Crystal  Symmetry  Method  Remark  Result  experiment
HfSiO4  Cmmm  PBEsol  without LO-TO splitting  highest optical phonon frequency at Γ 853 cm-1  HfSiO4 (I41/amd): highest zone-centre phonon = 1022 cm⁻¹ (powder, Raman spectroscopy)
rock-salt SrTe  Fm-3m  PBEsol  -  calculated VBM–CBM gap 1.55 eV  smallest direct gap = 3.6 eV (optical spectroscopy)